| Compound | Space group | System | Functional | Remark | Result | experiment |
|---|---|---|---|---|---|---|
| TiGe3O6 | R3 | - | HSE | - | theoretical VBM–CBM gap 2.46 eV | - |
| Ba4V2O8Te | Cc | - | r²SCAN | - | atomic volume 21.3 Å³/atom | - |
| Zr2GeO6 | I4_1/a | - | r²SCAN | - | elastic shear modulus 68 GPa; Young's modulus 185 GPa | - |
| Zr2Sn | Pnma | - | r²SCAN | - | maximum local magnetic moment 0.44 Bohr magnetons; μ0M 0.14 T; absolute spin polarisation at the Fermi level 14 %; lowest energy among non-FM spin configurations, referenced to FM 7 meV per magnetic atom | - |
| Ti22Ta2O49 | Pm | neutral O monovacancy | r²SCAN+U | - | ΔM_tot per vacancy 0.00 Bohr magnetons | - |
| Ir2ZnGe2 | P-4c2 | (112) surface | r²SCAN | - | workfunction 4.62 eV | - |
| LiSrAs | Pnma | - | RPBE | - | ΔE_N (RPBE) 0.97 eV | - |
| Sc3Zr6Ga2Ge6Te | Pmmn | - | r²SCAN+rVV10 | - | ⟨γ⟩_Wulff 0.61 J/m²; area fraction of the dominant facet family in the Wulff shape 72 %; equilibrium crystal shape (ECS) flatness 4.89; elongation of the Wulff shape 1.07; Wulff shape sphericity Ψ 0.60; formation energy at a particle size of 5 nm -0.788 eV/atom | - |
| Zr5Ru4 | Im-3m | - | a learned potential, on a structure that the potential relaxed and DFT didn't | - | MLIP-relaxed volume (no DFT relaxation) 17.68 Å³/atom; MLIP formation energy (MLIP-relaxed structure, no DFT relaxation) -0.545 eV/atom; ML-potential decomposition energy (negative if stable, structure relaxed by the potential and not by DFT) 85 meV/atom | - |
| TiRuTe | F-43m | - | HSE | - | theoretical smallest valence-to-conduction band separation at the same k-point 1.96 eV | - |
| Nd2CuInS5 | Pnma | - | r²SCAN | - | B0 87 GPa | - |
| Ni8O7(O2) | R-3m | - | r²SCAN+U+rVV10 | - | formation energy -1.13 eV/atom | - |
| silver(III) oxide | Fdd2 | - | r²SCAN+rVV10 | - | net magnetization 0.00 μB per atom | - |
| CsInB2N2 | P-6m2 | no spin | r²SCAN+rVV10 | - | atomic volume 22.6 Å³/atom | - |
| ZnTiRuO6 | Cmmm | - | r²SCAN | - | formation energy -1.82 eV/atom | - |
| tantalum disulfide | P6_3/mmc | - | r²SCAN | - | B0 40 GPa | - |
| CuGe2O5 | P2_1/m | - | r²SCAN+U+rVV10 | - | theoretical smallest valence-to-conduction band separation at the same k-point 2.88 eV | - |
| scandium digermanide(151) | Cmcm | - | DFT-LDA | - | surface energy 1.37 J/m² | - |
| Mg2Zn22S23 | Pm | - | r²SCAN | - | B0 72 GPa | - |
| SrNi7Al8 | R-3m | - | r²SCAN | - | net magnetization 0.00 μB per atom | - |
| Ge3SeS2 | Pnma | - | r²SCAN+rVV10 | - | formation energy -0.25 eV/atom | - |
| LiAlSnSiN4 | I-4 | H interstitial defect | r²SCAN | may include the filling of a band | single-atom hydrogen binding energy in the host -2.03 eV | - |
| LiSiBO4 | I-4 | - | r²SCAN | - | elastic shear modulus 77 GPa; Young's modulus 184 GPa | - |
| AlV2Se4 | P21/m | - | r²SCAN+rVV10 | - | maximum local magnetic moment 2.22 Bohr magnetons; μ0M 0.00 T; absolute spin polarisation at the Fermi level 0.00 %; lowest energy among non-FM spin configurations, referenced to FM -26 meV per magnetic atom | - |
| mercury(II) molybdate | C2/c | - | r²SCAN+U | - | formation energy -1.49 eV/atom | - |
| RbPb26Se26F | Fm-3m | - | HSEsol | - | calculated density 8.21 g cm⁻³; energy above the lowest-energy combination of other phases 20 meV/atom | - |
| Lu2Hf3 | Cmme | - | r²SCAN | - | elastic shear modulus 42 GPa; Young's modulus 104 GPa | - |
| LiAlSi3O8 | P-1 | - | r²SCAN | - | elastic shear modulus 39 GPa; Young's modulus 100 GPa | - |
| CsKO | P2_13 | - | r²SCAN+rVV10 | - | net magnetization 0.00 μB per atom | - |
| ScVO4 | P2/c | - | HSE | - | theoretical VBM–CBM gap 3.37 eV | ScVO4 (I41/amd): optical gap 3.49 eV (77 K, lowest band of the luminescence excitation spectrum) |
| zinc cyanamide(116) | I-42d | - | r²SCAN | may be polar | surface energy 1.51 J/m² | - |
| Heusler Co2FeGe | Fm-3m | - | r²SCAN | - | formation energy -0.21 eV/atom | formation enthalpy -46.39 kJ/mol (powder, 298 K, high-temperature direct synthesis calorimetry) |